Computed values

PET-OMat-S (machine-learned potential) gives the potassium zinc phosphide K4ZnP2 in R-3m (+3% (0001) biaxial strain) a volume of 36.7 Å³ per atom. In experiments on unstrained K4ZnP2 (R-3m), the volume is 34.53 Å³/atom (diffraction).

GGA-PBE predicts that the manganese tin phosphide Mn4SnP10 in R3m has a volume of 18.3 Å³ per atom.